Task: estimate the r2SCAN+rVV10 result for cubic ordered Mg<sub>0.5</sub>Cd<sub>0.5</sub>In<sub>2</sub>O<sub>4</sub> in F-43m, No. 216.
Answer: V/N 13.3 Å^3/atom

Task: estimate the rev-vdW-DF2 result for tetragonal GaRu<sub>2</sub>P in P4/mmm, No. 123.
Answer: V/N 13.0 Å^3/atom

Q: What does HISS give for MnSiO3 in R-3 (-0.8% biaxial strain in the (0001) plane)?
A: The V/N is 9.3 Å^3/atom.
In the lab, unstrained MnSiO3 (P-1) shows a volume of 11.60 Å³/atom (diffraction).

Task: estimate the PBEsol result for cubic InAgZr<sub>6</sub> in Pm-3, No. 200.
Answer: V/N 21.0 Å^3/atom